First-principles data

| compound | symmetry | method | remark | volume per atom [Å3/atom] | lab value |
|---|---|---|---|---|---|
| Cu₂HgSiTeS₃ | #8 | PET-OMAD-S (machine-learned potential) | - | 21 | - |
| CdVO3 | Pnma | PBEsol | - | 13 | volume = 13.39 Å³/atom (diffraction) |
| Zr₂N₂O | #12 | r²SCAN | - | 14 | - |
| Hf₂TiC₂ | #12 | PET-OMat-S (machine-learned potential) | - | 14 | - |
| La3Sc3As2S | Cm | PBEsol | - | 25 | - |
| HgZnCdSSe2 | P1 | HSE06 | - | 26 | - |
| TiAu₄ | #87 | SevenNet-l3i5 (machine-learned potential) | - | 18 | - |
| La₂FeSnO₆ | #148 | PET-OMat-S (machine-learned potential) | not the ground state | 14 | - |
| Pr2O2Te | I4/mmm | r²SCAN | - | 21 | volume = 21.16 Å³/atom (diffraction) |
| FeAl | #74 | PBEsol | - | 12 | FeAl (Pm-3m): volume = 12.32 Å³/atom (diffraction) |
| TiCoNi₆ | #123 | r²SCAN | - | 11 | - |
| LaCdIn₂Al₄ | #123 | BEEF-vdW | - | 24 | - |
| Sr2Ni3 | P-3m1 | r²SCAN+rVV10 | - | 25 | - |
| PdAg₃ | #194 | r²SCAN | - | 17 | - |
| Mg₅LaY₂ | #139 | PBEsol | - | 26 | - |
| HfP₂O₆Cl₂ | #164 | HSE06+D3 | - | 16 | - |
| Zr₂RuOsFe₂Sn₂ | #111 | HISS | - | 16 | - |
| ordered Ga₂GeSe₀.₅S₀.₅ | #82 | optB88-vdW | - | 25 | - |
| SrGe2 | R-3m | r²SCAN | - | 26 | SrGe2 (P-3m1): volume = 25.11 Å³/atom (diffraction) |
| tetragonal scheelite BiVO4 | I41/a | PET-MAD-S 1.6 (machine-learned potential) | - | 13 | BiVO4 (Pbcn): volume = 13.44 Å³/atom (diffraction) |
| La2Cu2O5 | C2/m | PBEsol | - | 14 | La2Cu2O5 (Pbam): volume = 12.52 Å³/atom (296 K, diffraction) |
| ZnCdSi2As4 | C2 | PBEsol | - | 23 | - |
| Cd3Se2S | F222 | r²SCAN | - | 28 | - |
| Mn₂Ni₁₂AlCd | #139 | MACE-MPA-0 (machine-learned potential) | - | 12 | - |
| Sb₂OS₂ | #129 | MACE-MPA-0+D3(BJ) (machine-learned potential) | - | 20 | Sb2OS2 (P-1): volume = 21.36 Å³/atom (diffraction) |
| Ti₄Ni₃PtGe₄ | #215 | HSE06 | - | 15 | - |
| Co₂Hf₃Si₄ | #12 | PBEsol | - | 15 | - |
| MgIr₂Sn₂ | #164 | PET-OMat-S (machine-learned potential) | - | 19 | - |
| Au₃Al₃SeS₅ | #8 | r²SCAN+SOC | - | 20 | - |
| BaCaLa | #129 | PET-OMat-S (machine-learned potential) | - | 47 | - |
| BaScAs | P4/nmm | PET-MAD-S 1.6 (machine-learned potential) | - | 33 | - |
| Ta3Al2 | P4/mbm | PBEsol | - | 17 | - |